DFT results

AlBAs2 (P-4m2, #115) by r2SCAN => volume 18 Å^3/atom
NiCoAl (F-43m, #216) by MEAM (force field) => volume 14 Å^3/atom
GaAl2P3 (P3m1) by PBE => volume 21 Å^3/atom
ScAlN2 (P3m1, #156) by PET-OMAD-S (machine-learned potential) => volume 12 Å^3/atom
RuCuAl4 (R-3m, #166) by LDA => volume 16 Å^3/atom
CdGe3S4 (R3m, #160) by PBE => volume 21 Å^3/atom
HfZrO4 (P21/m, #11) by PBE => volume 11 Å^3/atom
RhPd (P-6m2) by PET-OMat-S (machine-learned potential) => volume 15 Å^3/atom
LaCuOTe (P4/nmm, #129) by PBE => volume 21 Å^3/atom
ZnSnO3 (C2/m, #12) by PET-MAD-S 1.6 (machine-learned potential) => volume 12 Å^3/atom
2H-SiGe by PBE => volume 22 Å^3/atom
Na2HF (P4/mmm, #123) by PET-MAD-S 1.6 (machine-learned potential) => volume 13 Å^3/atom
MgBiSbO6 (P42nm) by SevenNet-l3i5 (machine-learned potential) => volume 13 Å^3/atom
VWSi4 (C2/m, #12) by SevenNet-l3i5 (machine-learned potential) => volume 13 Å^3/atom
zhangpeishanite (BaFCl) by PBE => volume 24 Å^3/atom; vs expt.: volume = 23.25 Å³/atom (diffraction)
CaF2 (Fm-3m) by PBE => volume 14 Å^3/atom; vs expt.: volume = 13.58 Å³/atom (diffraction)
Ge3Si (Cm, #8) by PBE => volume 23 Å^3/atom
W3S3TeSe2 (Cm, #8) by rev-vdW-DF2 => volume 20 Å^3/atom
L12 AlCu3 (Pm-3m, #221) by EAM (force field) => volume 12 Å^3/atom
L10 NiPd (P4/mmm, #123) by PBEsol => volume 13 Å^3/atom
HfZr2WO8 (P-4m2, #115) by LDA => volume 10 Å^3/atom
TiTaAl4 (Amm2, #38) by r2SCAN => volume 16 Å^3/atom
α-TiCl3 (R-3) by PBE+D3(BJ) => volume 23 Å^3/atom; vs expt.: volume = 24.04 Å³/atom (diffraction)
Li3Cu2Cl5 (C2/m, #12) by PBEsol => volume 19 Å^3/atom
Cd4SO3 (P-43m) by PBEsol => volume 18 Å^3/atom
MgAlSi4 (P2/m, #10) by r2SCAN => volume 18 Å^3/atom
trirutile CoSb2O6 by SevenNet-l3i5 (machine-learned potential) => volume 12 Å^3/atom; vs expt.: volume = 11.14 Å³/atom (diffraction)
Be2Ge2As3P (Pm, #6) by PBE => volume 20 Å^3/atom
Mo2SeS3 (Cm, #8) by MACE-MPA-0+D3(BJ) (machine-learned potential) => volume 18 Å^3/atom
Sn2PtS4Se2 (C2/m, #12) by r2SCAN+D3(BJ) => volume 23 Å^3/atom
In2SeS (R3m, #160) by PBE+D3(BJ) => volume 28 Å^3/atom
ZrTiO4 (Pmmm, #47) by SevenNet-l3i5 (machine-learned potential) => volume 12 Å^3/atom